Computed values

compound	symmetry	method	E_form [eV/atom]	experiment
Sc2Mg2Hf	R-3m	r2SCAN	0.02	-
La8NbV7O32	P1	HSE06	-3.13	-
Mg2IrSi	P63/mmc	LDA	-0.62	-
GdNi₅	P6/mmm	r2SCAN	-0.27	formation enthalpy -165 kJ/mol (powder, direct synthesis calorimetry)
TiMoN₂	P6̄m2	HSE06	-0.96	-
Pr₇Ni₃	P6₃mc	BEEF-vdW	-0.20	-
Mg₁₆TeSe₈S₇	I4̄2m	r2SCANh	-1.54	-
Ca₂AlVO₅	Ima2	r2SCAN	-3.15	-
Hg₃Te₂S	Imm2	r2SCAN+rVV10	-0.16	-
MgPd6Cu2	P42/mnm	r2SCAN	-0.25	-
TaV₂C	Cmcm	r2SCAN+rVV10	-0.46	-
RbTiTaO₅	Pnma	r2SCAN	-3.06	-
Sr₈Cu₇MgF₃₂	Immm	r2SCAN+U	-3.19	-
Y₄Sn₂C	I4/mmm	r2SCAN	-0.83	-
B1 YTe	-	r2SCAN	-1.52	-
Y₈VNi₇Bi₈	F4̄3m	r2SCAN	-0.67	-
KPb3Te4	Cmmm	r2SCAN+rVV10	-0.55	-
MgCo7Si16	Fm-3m	r2SCAN	-0.25	-
SrW5B18	P3m1	r2SCAN	-0.05	-
HgCd₄O₅	R3̄m	r2SCAN	-1.09	-
Au₈(AsO₄)₇(PO₄)	C2	r2SCAN	-0.87	-
iridarsenite (IrAs2)	P21/c	r2SCAN	-0.56	-
BaPt2In3	P6/mmm	r2SCAN	-0.64	-
NbReSi	Ima2	r2SCAN	-0.57	-
Al₇Ge₈SbO₂₈	P1	HSE06	-2.22	-
MgAl₂Te₂S₂	R3̄m	HSE06+D3	-1.00	-
Tl₃BSe₃	P2₁/m	r2SCAN	-0.40	-
SnGe₇Te₈	R3m	r2SCAN+rVV10	-0.07	-
LaCo₃Ga₂	P6/mmm	r2SCAN	-0.25	-
Sc₂TiRh₅B₂	P4/mbm	r2SCAN	-0.94	-
Ni3In	P63/mmc	r2SCAN	-0.06	formation enthalpy -47.1 kJ/mol (at 298 K)
Mg₃In₂Se₆	R3̄m	r2SCANh	-1.15	-